First-principles data

Crystal; Space group; System; Method; Remark; Highest optical phonon frequency at Γ [cm^-1]; measured
Ca6S5Se; C2/m; at 4 GPa; GGA-PBEsol; without LO-TO splitting; 292; -
FeCr2S4; C2/m; at 3 GPa; r²SCAN; without LO-TO splitting; 455; FeCr2S4 (cubic spinel, Fd-3m) at ambient pressure: highest zone-centre phonon = 380 cm⁻¹ (single crystal, FIR reflectivity)
AlAgSiSe4; I-4, #82; +2% uniaxial strain along [001], other dimensions held; GGA-PBEsol; without LO-TO splitting; 410; -
SnGaAlI6; R3, #146; +1% uniaxial strain along [1-100], other dimensions held; HSE06+D3(BJ); without LO-TO splitting; 384; -